Simulation summary

LiLa(CO3)2 (C2/c) / r2SCAN+rVV10 / volume: 11.2 Å³ per atom
tetragonal HfMo₂N (P4/nmm) / r²SCAN / ΔH_f: -0.94 eV per atom
trigonal Sr₃InGeI₅ (P3m1) / optB86b-vdW / density: 4.44 g/cc / energy relative to the most stable decomposition products: 78 meV/atom
MnTe (F-43m) / r2SCAN+rVV10 / calculated E_g: 1.95 eV; vs measured: MnTe (zincblende, F-43m): band gap = 3.18 eV (film, 10 K)
orthorhombic AgAuSe (Cmcm) / r2SCAN+rVV10 / volume: 22.7 Å³ per atom
hexagonal Mn₂RhSb₃ (P6₃22) / r²SCAN / largest atomic magnetic moment: 3.77 μ_B / saturation magnetic polarisation J_s: 0.00 T / magnitude of the spin polarization at the Fermi level: 0.0 % / energy change from FM to the most stable non-FM ordering: -7.1 meV per magnetic atom
Na2CuFe2O6 (C2), element: Fe / PBEsol+U+V / mean U_LR: 6.84 eV / average metal–ligand intersite Hubbard V from linear response: 1.11 eV / d character of the VBM (PBEsol+U+V): 16 %
NaCl-type YbO / HSE06 / volume: 14.5 Å³ per atom; vs measured: volume = 14.35 Å³/atom (diffraction)